First-principles data

* palladium(IV) oxide (Pbcn): r²SCAN+rVV10 bulk modulus K 225 GPa
* C2 Ta1 Ti1 (P4/mmm): r²SCAN bulk modulus K 305 GPa
* L12 LaPb3: r²SCAN bulk modulus K 52 GPa
* LuCOB (Cm): r²SCAN bulk modulus K 112 GPa
* In4 Pb1 Te3 (I4/mcm): r²SCAN+rVV10 bulk modulus K 33 GPa
* Ag2CuCo3O6 (P-3m1): r²SCAN+U bulk modulus K 192 GPa
* Si3(BO3)4 (I-43d): r²SCAN bulk modulus K 25 GPa
* Ca2 N1 O3 P1 (Pnma): r²SCAN bulk modulus K 100 GPa
* Ta3S2 (Aem2): r²SCAN+rVV10 bulk modulus K 137 GPa
* Co1 Cs1 Mn2 O6 (P6_3/mcm): r²SCAN+U bulk modulus K 70 GPa
* In3SnO6 (Ia-3): r²SCAN bulk modulus K 158 GPa
* K1 S2 Sb1 (C2/c): r²SCAN+rVV10 bulk modulus K 21 GPa
* Ba2 Mo1 O5 (P2_12_12_1): r²SCAN bulk modulus K 70 GPa
* Cd4BeS5 (I-4): r²SCAN bulk modulus K 66 GPa
* L12 lanthanum tristannide: r²SCAN bulk modulus K 59 GPa [experiment: bulk modulus = 51.5 GPa (295 K, from elastic constants of the neutron phonon dispersion)]
* BaPb2Co3Ge3O12 (P63): r²SCAN+U bulk modulus K 57 GPa